DFT results

Task: estimate the DFT (r2SCAN) result for C11b Zr2Cu.
Answer: mean atomic volume 19.3 Å3/atom
When it is measured, the volume is 19.33 Å³/atom (diffraction).

Task: estimate the DFT (PBE) result for SnS2O7 in C2.
Answer: crystallographic density Dx 2.76 g/cm3, energy relative to competing phases 46 meV atom⁻¹ and cohesive energy Ec 4.35 eV per atom

Task: estimate the r2SCAN+U result for MgGaCrO4 in P-4m2.
Answer: crystallographic density Dx 4.80 g/cm3 and energy relative to competing phases 20 meV atom⁻¹

Q: What does DFT (r2SCAN) give for Sr2Ru3PdAs4 in C222?
A: The mean atomic volume is 20.3 Å3/atom.

Task: estimate the a Pourbaix diagram (r2SCAN+D4, with tabulated energies of ions and oxides) result for BiSbTeSe2 in R3m.
Answer: peak proportion of atoms other than oxygen and hydrogen passing into solution or the gas phase in the −0.7 to 0.7 V window at pH 1 80 %, PBR based on oxygen-containing solid products at the largest decomposition driving force (pH 1, −0.7 to 0.7 V) 0.5 and maximum Pourbaix decomposition energy at pH 1 from −0.7 to 0.7 V 0.85 eV per atom

Q: What does hybrid DFT (HSE06) give for SrCaPb in P-62m?
A: The theoretical smallest direct gap is 0.14 eV.

Task: estimate the r2SCAN+rVV10 result for Ba2CdSb2 in Cmc21.
Answer: crystallographic density Dx 5.55 g/cm3, energy relative to competing phases -19 meV atom⁻¹ and cohesive energy Ec 3.35 eV per atom

Task: estimate the DFT (r2SCAN) result for BaCuBS3 in Pnma.
Answer: crystallographic density Dx 3.88 g/cm3, energy relative to competing phases 73 meV atom⁻¹ and cohesive energy Ec 4.58 eV per atom

Task: estimate the r2SCAN+rVV10 result for La4O4Te3I4 in P2.
Answer: compression modulus 21 GPa

Task: estimate the DFT (r2SCAN) result for LiNdBi6 in Fm-3m.
Answer: mean atomic volume 29.9 Å3/atom

Q: What does r2SCAN+rVV10 give for TiMn2Pt3Sn3 in Imm2?
A: The total magnetic moment per atom is 0.77 Bohr magnetons per atom.

Task: estimate the DFT (r2SCAN) result for AgPb2SbTe4 in P4/mmm.
Answer: total magnetic moment per atom 0.00 Bohr magnetons per atom